First-principles data

Ca4H7F (P-43m, #215) | r2SCAN0 | lowest photon energy hν with α ≥ 10 μm⁻¹: 5.728 eV | spectral reflectance at 589 nm: 7.971 % | refractive index at 589 nm: 1.787 | extinction coefficient at 589 nm: 0.000 | refractive index at 193 nm: 2.373 | extinction coefficient at 193 nm: 1.058
Y2Ga4ScAlN8 (Amm2, #38) | HSE06 | lowest photon energy hν with α ≥ 10 μm⁻¹: 4.242 eV | spectral reflectance at 589 nm: 16.62 % | refractive index at 589 nm: 2.377 | extinction coefficient at 589 nm: 0.000 | refractive index at 193 nm: 2.710 | extinction coefficient at 193 nm: 1.541
scandium vanadate (ScVO4) (Cmcm, #63) | HSE06 | lowest photon energy hν with α ≥ 10 μm⁻¹: 5.352 eV | spectral reflectance at 589 nm: 11.29 % | refractive index at 589 nm: 2.012 | extinction coefficient at 589 nm: 0.000 | refractive index at 193 nm: 2.159 | extinction coefficient at 193 nm: 1.142
Mg2CdS2Se (Cmc21) | SCAN | lowest photon energy hν with α ≥ 10 μm⁻¹: 3.972 eV | spectral reflectance at 589 nm: 15.42 % | refractive index at 589 nm: 2.293 | extinction coefficient at 589 nm: 0.000 | refractive index at 193 nm: 2.432 | extinction coefficient at 193 nm: 1.392
Sn4MgZnO6 (Pm, #6) | DD-RSH-CAM | lowest photon energy hν with α ≥ 10 μm⁻¹: 2.595 eV | spectral reflectance at 589 nm: 19.31 % | refractive index at 589 nm: 2.568 | extinction coefficient at 589 nm: 0.000 | refractive index at 193 nm: 1.659 | extinction coefficient at 193 nm: 0.997
In4Hf2SnO12 (P1, #1) | DSH | lowest photon energy hν with α ≥ 10 μm⁻¹: 5.634 eV | spectral reflectance at 589 nm: 10.16 % | refractive index at 589 nm: 1.936 | extinction coefficient at 589 nm: 0.000 | refractive index at 193 nm: 2.357 | extinction coefficient at 193 nm: 0.304
Li2Ga2Se3S (C2) | PBEsol | lowest photon energy hν with α ≥ 10 μm⁻¹: 2.986 eV | spectral reflectance at 589 nm: 22.59 % | refractive index at 589 nm: 2.812 | extinction coefficient at 589 nm: 0.001 | refractive index at 193 nm: 2.125 | extinction coefficient at 193 nm: 1.923
LiAlSnSe4 (Imma, #74) | PBEsol | lowest photon energy hν with α ≥ 10 μm⁻¹: 2.409 eV | spectral reflectance at 589 nm: 28.43 % | refractive index at 589 nm: 3.249 | extinction coefficient at 589 nm: 0.323 | refractive index at 193 nm: 1.611 | extinction coefficient at 193 nm: 2.176
Cs2Rb4Au6SbAs3 (Pm, #6) | PBEsol | lowest photon energy hν with α ≥ 10 μm⁻¹: 1.752 eV | spectral reflectance at 589 nm: 42.31 % | refractive index at 589 nm: 3.946 | extinction coefficient at 589 nm: 1.703 | refractive index at 193 nm: 1.291 | extinction coefficient at 193 nm: 1.270
Ag3TeSe2SF (Cm) | r2SCAN | lowest photon energy hν with α ≥ 10 μm⁻¹: 1.677 eV | spectral reflectance at 589 nm: 28.54 % | refractive index at 589 nm: 2.840 | extinction coefficient at 589 nm: 1.073 | refractive index at 193 nm: 2.085 | extinction coefficient at 193 nm: 0.939
CsRbI2Cl12 (R-3m, #166) | r2SCAN | lowest photon energy hν with α ≥ 10 μm⁻¹: 2.477 eV | spectral reflectance at 589 nm: 21.55 % | refractive index at 589 nm: 2.733 | extinction coefficient at 589 nm: 0.000 | refractive index at 193 nm: 0.855 | extinction coefficient at 193 nm: 0.000
Ag2SiSTe2 (Cmc21) | PBEsol | lowest photon energy hν with α ≥ 10 μm⁻¹: 1.359 eV | spectral reflectance at 589 nm: 35.11 % | refractive index at 589 nm: 3.529 | extinction coefficient at 589 nm: 1.115 | refractive index at 193 nm: 1.599 | extinction coefficient at 193 nm: 1.906
AgLiCdSiSeS3 (P1, #1) | r2SCAN | lowest photon energy hν with α ≥ 10 μm⁻¹: 3.340 eV | spectral reflectance at 589 nm: 19.16 % | refractive index at 589 nm: 2.557 | extinction coefficient at 589 nm: 0.005 | refractive index at 193 nm: 2.203 | extinction coefficient at 193 nm: 1.387
Na5LiBi2O8 (Cmmm, #65) | DD-r2SCANH | lowest photon energy hν with α ≥ 10 μm⁻¹: 3.621 eV | spectral reflectance at 589 nm: 11.36 % | refractive index at 589 nm: 2.017 | extinction coefficient at 589 nm: 0.000 | refractive index at 193 nm: 2.313 | extinction coefficient at 193 nm: 0.261
CuAgHgSiSe2Te2 (Aem2, #39) | PBEsol | lowest photon energy hν with α ≥ 10 μm⁻¹: 1.331 eV | spectral reflectance at 589 nm: 35.25 % | refractive index at 193 nm: 1.736 | extinction coefficient at 193 nm: 2.074
GaAl2N3 (Cc, #9) | HSE06 | lowest photon energy hν with α ≥ 10 μm⁻¹: 5.628 eV | spectral reflectance at 589 nm: 12.61 % | refractive index at 589 nm: 2.101 | extinction coefficient at 589 nm: 0.000 | refractive index at 193 nm: 2.640 | extinction coefficient at 193 nm: 0.263 [measured: GaAl2N3 (alloy, P63mc): refractive index = 2.174 (film, in the basal plane, prism coupling at 632.8 nm)]
CsTl3Cd2Ti2O8 (P-4, #81) | r2SCAN50+SOC | lowest photon energy hν with α ≥ 10 μm⁻¹: 6.163 eV | spectral reflectance at 589 nm: 9.837 % | refractive index at 589 nm: 1.914 | extinction coefficient at 589 nm: 0.000 | refractive index at 193 nm: 2.598 | extinction coefficient at 193 nm: 0.348
NaMgLaTeO6 (P21/m) | r2SCAN | lowest photon energy hν with α ≥ 10 μm⁻¹: 4.889 eV | spectral reflectance at 589 nm: 10.33 % | refractive index at 589 nm: 1.947 | extinction coefficient at 589 nm: 0.000 | refractive index at 193 nm: 2.109 | extinction coefficient at 193 nm: 0.422
Te3SeO8 (Pm, #6) | evGW@r2SCAN | lowest photon energy hν with α ≥ 10 μm⁻¹: 5.668 eV | spectral reflectance at 589 nm: 11.96 % | refractive index at 589 nm: 2.057 | extinction coefficient at 589 nm: 0.000 | refractive index at 193 nm: 2.892 | extinction coefficient at 193 nm: 0.911
Zn2CdS2Se (Cmc21) | HSE06 | lowest photon energy hν with α ≥ 10 μm⁻¹: 4.252 eV | spectral reflectance at 589 nm: 16.86 % | refractive index at 589 nm: 2.393 | extinction coefficient at 589 nm: 0.000 | refractive index at 193 nm: 2.544 | extinction coefficient at 193 nm: 1.557
CaAg2SiS4 (I222, #23) | SCAN+rVV10 | lowest photon energy hν with α ≥ 10 μm⁻¹: 2.856 eV | spectral reflectance at 589 nm: 22.06 % | refractive index at 589 nm: 2.771 | extinction coefficient at 589 nm: 0.035 | refractive index at 193 nm: 2.220 | extinction coefficient at 193 nm: 1.666
Sr3PbBa2B2N6 (I4mm, #107) | HSE06 | lowest photon energy hν with α ≥ 10 μm⁻¹: 2.804 eV | spectral reflectance at 589 nm: 18.92 % | refractive index at 589 nm: 2.526 | extinction coefficient at 589 nm: 0.171 | refractive index at 193 nm: 2.120 | extinction coefficient at 193 nm: 1.212
FrLiAg2S2 (C2/m, #12) | r2SCAN | lowest photon energy hν with α ≥ 10 μm⁻¹: 3.027 eV | spectral reflectance at 589 nm: 14.30 % | refractive index at 589 nm: 2.216 | extinction coefficient at 589 nm: 0.000 | refractive index at 193 nm: 1.299 | extinction coefficient at 193 nm: 0.784
Cs2Na4CuAgO4 (Cmmm) | DD-RSH-CAM | lowest photon energy hν with α ≥ 10 μm⁻¹: 5.607 eV | spectral reflectance at 589 nm: 8.075 % | refractive index at 589 nm: 1.794 | extinction coefficient at 589 nm: 0.000 | refractive index at 193 nm: 2.406 | extinction coefficient at 193 nm: 0.531